crystal & space group & system & theory & calculated band gap [eV] & measured \\
\hline
KAsF$_6$ & No. 148 & - & HSE06@PBE & 8.0 & - \\
Pd$_3$BiSbSe$_2$ & No. 12 & - & DFT (PBE) & 0.0 & - \\
ordered GaP$_{0.4}$As$_{0.6}$(11-20) surface & No. 160 & 4.0 Å thick film & PBE+D3 & 1.8 & bulk GaP0.4As0.6 (alloy, F-43m): band gap = 1.91 eV (300 K) \\
ZnCdHg$_2$S$_3$Se & No. 25 & - & HSE06@PBE & 1.0 & - \\
SnHgSeTe & R3m & sheet, 4 layers & PBE+D3(BJ) & 0.0 & - \\
rocksalt PbSe & - & - & GW (G0W0@PBE) & 0.6 & band gap = 0.26 eV (295 K, optical absorption edge) \\
CuI & No. 156 & - & DFT-LDA & 1.5 & CuI (F-43m): band gap = 3.0 eV (approximate) \\
ordered Si$_{0.5}$Ge$_{0.5}$(001) surface & No. 51 & film thickness: 5.5 Å, termination: H & HSE06@PBE & 2.6 & Si0.5Ge0.5 (alloy, amorphous): optical gap = 1.45 eV (film, hydrogenated a-Si,Ge:H, about 50 at.% Ge, glow discharge, Tauc plot) \\